{"formula": "CuAu-ordered InGaP2", "measured": "InGaP2 (alloy, F-43m): highest zone-centre phonon 372 cm⁻¹ (infrared transmission)", "xc": "GFN1-xTB (tight binding)", "remark": "without LO-TO splitting", "highest zone-center phonon frequency [cm⁻¹]": 334}
{"formula": "WMoCo6", "sg": "P-6m2, no. 187", "case": "+3% uniaxial strain along [11-20]", "xc": "EAM (force field)", "energy relative to the unstrained cell [meV/atom]": -54.42, "uniaxial stress, positive in tension [GPa]": -7.428}